Computed values

crystal & symmetry & case & method & remark & result & experiment \\
\hline
In2Zr2Se3S3 & Pm & +3% biaxial strain in the (001) plane & DFT-LDA & - & near-Fermi-level density of states (DOS, window half-width ≈ 0.2 eV) 0.657 states/eV per atom & - \\
MnU$_2$ & P6/mmm, #191 & - & DFT-LDA & - & near-Fermi-level density of states (DOS, window half-width ≈ 0.2 eV) 1.727 states/eV per atom; Fermi-surface average of v$_F$ 2.002 10⁵ m/s; spin polarization near the Fermi level 7.02 %; largest on-site spin moment 0.965 μ_B & - \\
TiZrSe$_3$Te & Cm, #8 & -2% biaxial strain in the (100) plane & r2SCAN+rVV10 & - & near-Fermi-level density of states (DOS, window half-width ≈ 0.2 eV) 0.203 states/eV per atom; strain energy per atom 8.155 meV atom⁻¹; average in-plane stress (tensile positive) -2.462 GPa & - \\
MgZnGe & P63/mmc & - & DFT (r2SCAN) & doubtful & near-Fermi-level density of states (DOS, window half-width ≈ 0.2 eV) 0.109 states/eV per atom & - \\
Ru3Ni & Pmm2 & +0.75% biaxial strain in the (001) plane & WC & - & near-Fermi-level density of states (DOS, window half-width ≈ 0.2 eV) 1.025 states/eV per atom; Fermi-surface average of v$_F$ 3.523 10⁵ m/s & - \\
PbMoF6 & I4/m & - & DFT (PBEsol) & - & near-Fermi-level density of states (DOS, window half-width ≈ 0.2 eV) 0.982 states/eV per atom; spin polarization near the Fermi level 100 %; largest on-site spin moment 1.677 μ_B; E − E(R-3m) -24.82 meV atom⁻¹ & - \\
strontium digallide & P6/mmm, #191 & - & DFT (r2SCAN) & - & near-Fermi-level density of states (DOS, window half-width ≈ 0.2 eV) 0.383 states/eV per atom; Fermi-surface average of v$_F$ 6.098 10⁵ m/s & - \\
PdNiAu6 & I4/mmm & -2% biaxial strain in the (001) plane & DFT-LDA & - & near-Fermi-level density of states (DOS, window half-width ≈ 0.2 eV) 0.534 states/eV per atom & - \\
Sn$_2$Cu$_3$Sb & P4/mmm, #123 & - & DFT (PBEsol) & doubtful & near-Fermi-level density of states (DOS, window half-width ≈ 0.2 eV) 0.402 states/eV per atom & - \\
Sn$_3$SSe$_3$Te$_2$ & P3m1, #156 & - & r2SCAN+rVV10 & - & near-Fermi-level density of states (DOS, window half-width ≈ 0.2 eV) 0.210 states/eV per atom & - \\
ZrTiPd2Si4 & Pm & - & r2SCAN+rVV10 & - & near-Fermi-level density of states (DOS, window half-width ≈ 0.2 eV) 0.382 states/eV per atom & - \\
V2TiSi2C5 & P3m1 & - & rSCAN & doubtful: the average over energy may be far from the value at the Fermi level itself, and can even change the other way & near-Fermi-level density of states (DOS, window half-width ≈ 0.2 eV) 0.405 states/eV per atom & - \\
GaCo$_2$Fe & Fm-3m, #225 & at 6 GPa & BEEF-vdW & - & near-Fermi-level density of states (DOS, window half-width ≈ 0.2 eV) 0.262 states/eV per atom; Fermi-surface average of v$_F$ 6.354 10⁵ m/s; spin polarization near the Fermi level 60.22 %; largest on-site spin moment 2.754 μ_B & - \\
Sc5RuAu4 & P4/mmm & - & DFT (r2SCAN) & - & near-Fermi-level density of states (DOS, window half-width ≈ 0.2 eV) 0.618 states/eV per atom & - \\
NiMn$_2$Fe & P2/m, #10 & - & DFT-LDA & doubtful & near-Fermi-level density of states (DOS, window half-width ≈ 0.2 eV) 1.288 states/eV per atom; Fermi-surface average of v$_F$ 2.447 10⁵ m/s; spin polarization near the Fermi level 5.84 %; largest on-site spin moment 1.165 μ_B & - \\
iron monoaluminide & Pm-3m, #221 & - & WC & - & near-Fermi-level density of states (DOS, window half-width ≈ 0.2 eV) 1.102 states/eV per atom; Fermi-surface average of v$_F$ 3.159 10⁵ m/s; spin polarization near the Fermi level -76.82 %; largest on-site spin moment 0.710 μ_B & ordered moment 0 μB (for Fe) \\
Ge$_2$Si$_2$C & Imm2, #44 & -3.6% biaxial strain in the (100) plane, other dimensions held & GFN1-xTB (tight binding) & - & near-Fermi-level density of states (DOS, window half-width ≈ 0.2 eV) 0.097 states/eV per atom; strain energy per atom 36.49 meV atom⁻¹; average in-plane stress (tensile positive) -9.537 GPa & - \\
Pd$_5$Au & C2/m, #12 & at 16 GPa & HSEsol & - & near-Fermi-level density of states (DOS, window half-width ≈ 0.2 eV) 1.104 states/eV per atom & - \\
La4IrSeS2 & P2/m & - & PBEsol+SOC & - & near-Fermi-level density of states (DOS, window half-width ≈ 0.2 eV) 0.722 states/eV per atom & - \\
KTiF2Cl2 & P4/mmm & - & DFT (PBEsol) & - & near-Fermi-level density of states (DOS, window half-width ≈ 0.2 eV) 0.405 states/eV per atom; spin polarization near the Fermi level 99.87 %; largest on-site spin moment 0.679 μ_B & - \\
Al$_5$Ni$_2$Hf & I4/mmm, #139 & -4.5% biaxial strain in the (001) plane, other dimensions held & hybrid DFT (HSE06) & - & near-Fermi-level density of states (DOS, window half-width ≈ 0.2 eV) 0.189 states/eV per atom & - \\
Cu3AsSe4 & P-43m & -1% uniaxial strain along [001] & vdW-DF-C09 & - & near-Fermi-level density of states (DOS, window half-width ≈ 0.2 eV) 0.491 states/eV per atom; strain energy per atom 0.199 meV atom⁻¹; uniaxial stress (tension positive) -0.297 GPa & - \\
Ge3Si3C4 & Imm2 & - & r2SCAN+D3(BJ) & - & near-Fermi-level density of states (DOS, window half-width ≈ 0.2 eV) 0.115 states/eV per atom & - \\
SiSb$_3$ & R-3m, #166 & - & DFT (PBEsol) & - & near-Fermi-level density of states (DOS, window half-width ≈ 0.2 eV) 0.405 states/eV per atom & - \\